monoclinic Au<sub>2</sub>Mn (#12) by HISS => atomic volume 17.3 Å^3/atom
hexagonal SrPdSb (#194) by HSE => E<sub>form</sub> -1.05 eV atom⁻¹
Ca2RhPt3 (R-3m), +2.25% shear strain between [1-100] and [0001] by r2SCAN+rVV10 => density of states within about 0.2 eV of the Fermi energy 0.384 states/eV per atom
beta-Sn (#141), +1% axial strain in the [100] direction by r2SCAN+rVV10 => atomic volume 27.3 Å^3/atom [measured: unstrained Sn (I41/amd): volume 27.05 Å³/atom (diffraction)]